DFT results

According to r²SCAN linear response, Monte Carlo, rhombohedral ordered W0.6Mo0.4Cl3 in R-3 has a Néel temperature from linear-response theory of 212 K.

At the r²SCAN+U level, orthorhombic Al3CrO6 in Cmc21 shows an enthalpy of formation of -3.09 eV per atom.

At the DFT (PBE) level, triclinic IrSiB2P5 in P1 shows a magnetic moment per atom of 0.00 μ_B/atom.

At the an optimally tuned hybrid level, CaF2·6H2O in R-3 shows a calculated bandgap energy of 10.61 eV.

At the r2SCAN meta-GGA level, Ba(CN)2 in R-3m shows a magnetic moment per atom of 0.00 μ_B/atom.

According to r2SCAN meta-GGA, triclinic AgCaF5 in P-1 has a weight fraction released as F2 in the first step of 7.8 %.

At the HSE06 hybrid DFT level, rhombohedral KLiBi2Te4 in R-3m shows a calculated bandgap energy of 1.52 eV.

At the r²SCAN+D4 level, SbBO3 in R3c shows a magnetic moment per atom of 0.00 μ_B/atom.

According to r²SCAN+rVV10, tetragonal TlAl2O2(AsO4) in I-4 has a magnetic moment per atom of 0.00 μ_B/atom.

According to r2SCAN meta-GGA, orthorhombic CeRhAs in Pnma has a D_calc of 8.72 g cm⁻³ and a cohesive energy per atom of 5.35 eV per atom.

At the r²SCAN+U level, monoclinic Rb3Mn2Sb2F13 in C2/m shows a D_calc of 4.31 g cm⁻³ and a decomposition energy ΔEd (compound minus competing phases) of 46 meV per atom.

At the r2SCAN meta-GGA level, cubic Li2PdTl in F-43m shows a volume of 16.6 Å³ per atom.

According to r2SCAN meta-GGA, double perovskite Pb2ScSbO6 has a magnetic moment per atom of 0.00 μ_B/atom.

At the r2SCAN meta-GGA level, monoclinic Cs2SiSe4 in C2/m shows an ε_elec from r2SCAN of 4.07.

According to r²SCAN+U, tetragonal Ba2FeReO6 in I4/mmm has a highest magnetic moment on any atom of 3.46 μ_B, a volume magnetization μ0M of 0.26 T, an absolute value of the spin polarization at EF of 100 % and an energy by which FM order is favored over the best competing order of 39 meV per magnetic atom. As measured, it has a saturation moment per atom of 0.3 μB (high-field magnetization).

According to HSE06 hybrid DFT, rhombohedral Ba3Er4O9 in R3 (remark: 4f levels left out) has a calculated bandgap energy of 5.07 eV.

According to r2SCAN meta-GGA, UO3 in Fm-3m has a calculated bandgap energy of 0.11 eV. When UO3 (Pm-3m) is measured, the band gap is 2.17 eV (experimental value quoted from Idriss).

At the PBEsol+DMFT at 600 K level, rhombohedral K3Ru2O8 in R-3m (double counting: following, kelvin: 600) shows a share of the density of states projected onto magnetic ions at the poorer gap edge in dynamical mean-field theory (0 if there is no gap or a wide band sets it) of 0.0 %.

According to r2SCAN meta-GGA, hexagonal Ir2B in P63/mmc has a volume of 11.8 Å³ per atom.

According to r²SCAN+rVV10, TlF in P4/nmm has a calculated monolayer Eg,dir − Eg of 0.05 eV, a depth of the highest occupied state below the vacuum level in an isolated layer of 6.11 eV, a work function difference ΔΦ between the two faces of a free-standing layer of 0.00 eV, a calculated bandgap difference ΔEg (isolated layer minus bulk crystal) of 0.89 eV and an isolated-layer net areal moment density m/A of 0 μB per nm².

According to r²SCAN+U, cubic ScMoF6 in Fm-3m has a volume of 16.9 Å³ per atom.

At the r²SCAN+U level, tetragonal Rb2CrF4 in P4/mmm shows a volume of 21.1 Å³ per atom.

According to r2SCAN meta-GGA, rhombohedral BeCm2TiO6 in R-3 has a calculated bandgap energy of 3.01 eV.

According to r2SCAN meta-GGA, hexagonal FeCo3 in P63/mmc has an enthalpy of formation of 0.06 eV per atom.

At the r2SCAN meta-GGA level, orthorhombic LuAsTe in Pnma shows a shear modulus of 48 GPa and a Young's modulus E of 117 GPa.

At the r2SCAN meta-GGA level, tetragonal BaAl2Ge4 in I4/mmm shows a D_calc of 4.60 g cm⁻³, a decomposition energy ΔEd (compound minus competing phases) of 89 meV per atom, a cohesive energy per atom of 3.80 eV per atom and a total DOS at the Fermi energy of 0.19 per eV per atom.

According to HSE06 hybrid DFT, orthorhombic Hg3S2Cl2 in C222 has a calculated smallest direct band-gap energy Eg,dir of 3.29 eV. When Hg3S2Cl2 (Pm-3n) is measured, the band gap is 2.56 eV (powder, 295 K, diffuse reflectance).

According to r²SCAN+rVV10, tetragonal BeGa2SiP4 in I-42m has a D_calc of 3.41 g cm⁻³, a decomposition energy ΔEd (compound minus competing phases) of 15 meV per atom and a cohesive energy per atom of 4.09 eV per atom.

At the r2SCAN meta-GGA level, trigonal MnCrAsO6 in P312 shows a volume of 9.4 Å³ per atom.

According to HSEsol, spinel ZnSc2S4 has a calculated bandgap energy of 1.43 eV. In experiments on it, the band gap is 2.1 eV (spinel).

At the r²SCAN+rVV10 level, trigonal PdZr2S4 in P-3m1 shows an enthalpy of formation of -1.52 eV per atom.

According to DFT (PBEsol), UON in F-43m has a calculated bandgap energy of 0.00 eV.